DFT results

SnSi2O6 (space group C2), ε_[001] = +2%, uniaxial by GGA-PBEsol -> electron effective mass 0.57 electron masses
Mn3Fe3O8 (space group R-3m) by r²SCAN (remark: not the ground state) -> calculated band gap 0.00 eV
CuPt-ordered InGaSb2 (space group R3m), (0001)-plane biaxial strain: -2.25%, cell clamped out of plane by PET-OMat-S (machine-learned potential) -> energy relative to the unstrained cell 10.66 meV/atom, mean in-plane stress, positive in tension -2.372 GPa
FePdNi (space group Imm2), -1% uniaxial strain along [010] by GGA-PBEsol -> lattice constant a 2.637 Å, lattice constant b 3.466 Å, lattice constant c 8.021 Å, density 10.01 g/cm³, mean distance to the nearest neighbour 2.520 Å, shortest distance from Fe to its first shell of neighbours 2.483 Å
BiRh2CrO6 (space group R3) by PBE+U -> largest spin moment on one atom 2.970 μB
TaSSe (space group P3m1) by optB88-vdW -> density of states within about 0.2 eV of the Fermi level 0.564 states/eV per atom, mean Fermi velocity 4.695 10⁵ m/s
TiTaRu2 (space group P4/mmm), (110) in-plane biaxial strain of -1% by PET-MAD-S 1.6 (machine-learned potential) -> energy relative to the unstrained cell 3.000 meV/atom, mean in-plane stress, positive in tension -3.146 GPa
Bi2Sb2Se3STe2 (space group R3m) by DFT-LDA -> volume 27.6 Å³ per atom
MnS2 (space group Pa-3), in the MnSe2 lattice by GGA-PBEsol -> mean distance to the nearest neighbour 2.390 Å, mean distance from the S site to its 4 nearest neighbours 2.454 Å
LaKO2 (space group P63/mmc) by SCAN -> calculated band gap 1.54 eV
Na2ClI (space group R-3m) by GGA-PBEsol -> calculated smallest direct gap 2.763 eV
Hf3Si3N8 (space group P-6) by PET-OMat-S (machine-learned potential) -> shear modulus (Hill average) 43.26 GPa, Young's modulus (Hill average) 118.7 GPa, elastic constant C11 208.6 GPa, elastic constant C12 147.1 GPa, elastic constant C13 90.57 GPa, elastic constant C33 311.7 GPa
kesterite Cu2ZnSnSe4 (space group I-4), -3% uniaxial strain along [001] by PET-OMAD-S (machine-learned potential) -> volume 22.5 Å³ per atom; vs lab value: unstrained Cu2ZnSnSe4 (I-42m): volume = 22.93 Å³/atom (diffraction)
TaAl2 (space group P6222) by r²SCAN -> calculated band gap 0.00 eV
IrAl2 (space group P4/mmm), ε_[110] = +1%, uniaxial by revTPSS -> density of states within about 0.2 eV of the Fermi level 0.331 states/eV per atom, mean Fermi velocity 8.270 10⁵ m/s
La4AgHgCu2Sb8 (space group I-42m), -3% uniaxial strain along [001] by PET-MAD-S 1.6 (machine-learned potential) -> volume 25.8 Å³ per atom